crystal  space group  functional  ε∞ (HSE06)  measured
trigonal MgCu₂S₂  P3̄m1, #164  HSE06, on the structure from HSEsol  6.70  -
monoclinic ZnO₂C₂N₂  C2/m, #12  HSE06, on the structure from r2SCAN+rVV10  2.83  -
Sc₂ZnS₄ thiospinel  -  HSE06, on the structure from r2SCAN  6.14  -
zinc-blende GaP  -  HSE06, on the structure from r2SCAN  8.88  electronic permittivity = 9.11 (zincblende, 300 K, derived from refractive index data)
monoclinic Li₃BN₂  C2/m, #12  HSE06, on the structure from r2SCAN+rVV10  3.58  -
BeTiN2  P3m1  HSE06, on the structure from r2SCAN  8.21  -
sulvanite (VCu₃S₄)  -  HSE06, on the structure from r2SCAN+rVV10  6.12  -
chalcopyrite AgGaS2  I-42d  HSE06, on the structure from HSEsol  5.79  electronic permittivity = 5.7 (optical reflectivity)